DFT results

Q: What does DFT-LDA give for PbWSe4 (space group P2/m, No. 10)?
A: The density of states within about 0.2 eV of the Fermi level is 0.356 states/eV per atom.

Task: estimate the DFT-LDA result for MnCuZn2 (space group P4/mmm, No. 123).
Answer: density of states within about 0.2 eV of the Fermi level 0.530 states/eV per atom, mean Fermi velocity 4.722 10⁵ m/s, spin polarisation near the Fermi level -2.96 % and largest spin moment on one atom 2.300 μB

Q: What does DFT (PBEsol) give for Mo2N (space group I41/amd, No. 141)?
A: The density of states within about 0.2 eV of the Fermi level is 0.682 states/eV per atom.

Task: estimate the DFT-LDA result for WSi2 (space group Fm-3m, No. 225).
Answer: density of states within about 0.2 eV of the Fermi level 0.732 states/eV per atom and energy relative to the P6222 structure 837.0 meV/atom

Q: What does WC give for YRh2Si2 (space group I4/mmm, No. 139) (P = 2 GPa)?
A: The density of states within about 0.2 eV of the Fermi level is 0.438 states/eV per atom.

Q: What does r2SCAN meta-GGA give for β-Ti?
A: The density of states within about 0.2 eV of the Fermi level is 2.210 states/eV per atom and the mean Fermi velocity is 2.961 10⁵ m/s.

Q: What does rev-vdW-DF2 give for TaMoS3Se (space group P3m1, No. 156) (under biaxial strain of +0.8% in the (0001) plane)?
A: The density of states within about 0.2 eV of the Fermi level is 0.422 states/eV per atom, the energy relative to the unstrained cell is 1.718 meV/atom and the mean in-plane stress, positive in tension is 1.935 GPa.

Q: What does DFT (PBEsol) give for CoCu2Al (space group Immm, No. 71) ((001) plane strained biaxially by +1.5%, remaining dimensions unchanged)?
A: The density of states within about 0.2 eV of the Fermi level is 0.697 states/eV per atom, the mean Fermi velocity is 3.350 10⁵ m/s and the mean in-plane stress, positive in tension is 5.942 GPa.

Task: estimate the DFT-LDA result for Ti3AlSi (space group Pm-3m, No. 221).
Answer: density of states within about 0.2 eV of the Fermi level 0.850 states/eV per atom

Task: estimate the LDA (VWN) result for VO2F (space group P4/mmm, No. 123).
Answer: density of states within about 0.2 eV of the Fermi level 0.296 states/eV per atom and mean Fermi velocity 3.087 10⁵ m/s

Task: estimate the revPBE result for a freestanding sheet of V3GeSe8 (under an in-plane biaxial strain of +4.8%).
Answer: density of states within about 0.2 eV of the Fermi level 0.645 states/eV per atom, spin polarisation near the Fermi level 23.42 % and largest spin moment on one atom 0.949 μB

Q: What does DFT (PBEsol) give for NdMn2Si2 (space group I4/mmm, No. 139) (+2.25% axial strain along [110] at fixed cross-section)?
A: The density of states within about 0.2 eV of the Fermi level is 1.550 states/eV per atom, the spin polarisation near the Fermi level is 49.75 %, the largest spin moment on one atom is 2.877 μB, the energy relative to the unstrained cell is 5.379 meV/atom and the uniaxial stress, positive in tension is 5.097 GPa.
Measurements on unstrained NdMn2Si2 (I4/mmm) find an ordered moment of 2.83 μB (for Nd, 1.6 K, neutron diffraction).